Calculations on a Pd dopant on a Co site (site 2 of 2) in tetragonal Fe-Co-Al compound FeCo3Al4 (space group P4/mmm, No. 123) (1 of 12 replaced) with PBEsol+DMFT yield a max. long-lived d moment (PM state) of 0.444 μ_B and a max. instantaneous d moment of 1.668 μ_B.

Calculations on triclinic Ge2SnSi2C3 (space group P1, No. 1) with r2SCAN meta-GGA yield a mean separation ⟨d⟩ between tin and its 2 closest neighbors of 2.233 Å.

Calculations on tetragonal ordered LiCl0.5Br0.5 (space group I-42d, No. 122) with HSE06 hybrid DFT yield a calculated largest gap near EF of 6.566 eV and a calculated ε(lowest unoccupied) − ε(highest occupied) of 6.566 eV.

With DFT (PBEsol), we obtain for a Sr dopant on a Rb site in tetragonal ordered Rb0.5Na0.5MgP (space group P4mm, No. 99) (1 of 8 replaced) a ΔE_sub of -0.12 eV.

With DFT (PBEsol), we obtain for a neutral Cl vacancy in double perovskite Cs2NaYCl6 (relative to the pure elements, supercell of 30 atoms) an E_f of 4.44 eV.

Calculations on tetragonal Pt-Cu-Ga compound Pt2CuGa (space group I4/mmm, No. 139) with PET-MAD-S 1.6 (machine-learned potential) yield a K0 of 188 GPa.

With HSE06 hybrid DFT, we obtain for a neutral P vacancy (next to 2 Al and 2 Ga) in rhombohedral Ga3Al4P7 (gallium aluminum phosphide) (space group R3, No. 146) (relative to the pure elements, supercell of 28 atoms) an E_f of 4.39 eV.

With r2SCAN+D3(BJ)+SOC, we obtain for the (101) surface of Ag4Sn (space group I4/m) (3.5 Å film) a density of electronic states g(E) within roughly 0.2 eV on either side of the Fermi level of 0.356 states/eV per atom.

Calculations on a (1 0 0) slab of tetragonal Y4ScSb5 (yttrium scandium antimonide) (space group I4/m, No. 87) (4.8-Å-thick slab) with HSE06 hybrid DFT yield an electron affinity (EA) of 3.89 eV.

With MACE-MPA-0 (machine-learned potential), we obtain for the (001) surface of YCo2In (space group Pmma) (7.1 Å film) a surface formation energy of 0.72 J/m2.

With vdW-DF2, we obtain for a Sb dopant on a Mo site (next to 3 S and 3 Se) in hexagonal NbMo3S4Se4 (space group P-6m2, No. 187) (doped with 8.33% antimony) a density of electronic states g(E) within roughly 0.4 eV on either side of the Fermi level of 0.341 states/eV per atom.

Calculations on a Mn dopant on a Cu site in orthorhombic CuGeO3 (1 of 6 replaced) with r2SCAN meta-GGA (remark: not the ground state) yield a net magnetic moment of the simulation cell (spin only) of 8.029 μ_B and a maximum spin magnetic moment on a single atom of 3.442 μ_B.

With r2SCAN meta-GGA, we obtain for the orthorhombic ordered PbS0.2Se0.4Te0.4(0 1 0) surface (space group Immm, No. 71) (9.3-Å-thick slab) an electron affinity (EA) of 3.72 eV.

With r2SCAN meta-GGA, we obtain for a neutral O vacancy (3-fold site) in orthorhombic Na4AuCoO5 (sodium gold cobalt oxide) (space group Cmcm, No. 63) (44 atoms per supercell) an average displacement of first-nearest-neighbor atoms away from the defect site of 0.283 Å and a largest host-atom relaxation distance of 0.283 Å.

With r2SCAN meta-GGA, we obtain for the cubic Ca-Au-Ag-In compound CaAuAgIn(1 1 0) surface (space group F-43m, No. 216) (9.8-Å-thick slab) an E_vac − EF of 3.22 eV.

With r2SCAN+D3(BJ), we obtain for a sheet of ZrICl (space group C2/m) (2 layers) a cleavage energy of 0.30 J/m2.

With DFT (PBEsol), we obtain for a neutral Mn vacancy in hexagonal Mn-Al compound MnAl5 (space group P-62m, No. 189) (Mn-rich limit, 36-atom supercell) (remark: doubtful) an E_f of 2.65 eV.

Calculations on Ti substituting for Ca in Ca2ScRh7P3 (space group I-4m2) (1 in 4) with DFT (PBEsol) yield a ΔE_sub of 0.65 eV.

Calculations on tetragonal ordered Hf0.8Ti0.2N (space group I4/m, No. 87) with r2SCAN+D3(BJ) yield an atomic volume of 11.1 Å3/atom.

Calculations on a W dopant on a Ba site in rhombohedral Ba2BiTaO6 (1 of 6 replaced) with vdW-DF-cx (remark: doubtful) yield a calculated largest gap near EF of 0.987 eV. When Ba2BiTaO6 (R-3) is measured, the band gap is 3.2 eV (film, 40 nm, optical absorption).

With MS-B86bl, we obtain for a Cu dopant on a Cd site (site 2 of 2) in orthorhombic BeCd3O4 (beryllium cadmium oxide) (space group Pmn21, No. 31) (1 of 12 replaced) (remark: doubtful: it includes the strain energy of another functional's geometry) a ΔE_sub of 1.45 eV.

Calculations on a Cr dopant on a Ga site in zinc blende GaN (doped with 3.7% chromium) with r2SCAN meta-GGA yield a net magnetic moment of the simulation cell (spin only) of 2.963 μ_B and a maximum spin magnetic moment on a single atom of 2.440 μ_B.

With vdW-DF3-opt2, we obtain for tetragonal Pd2Te (palladium telluride) (space group I4/mmm, No. 139) a formation enthalpy of -0.22 eV/atom.

With optB88-vdW, we obtain for monoclinic Ru-Rh compound RuRh4 (space group C2/m, No. 12) a density of electronic states g(E) within roughly 0.4 eV on either side of the Fermi level of 1.246 states/eV per atom.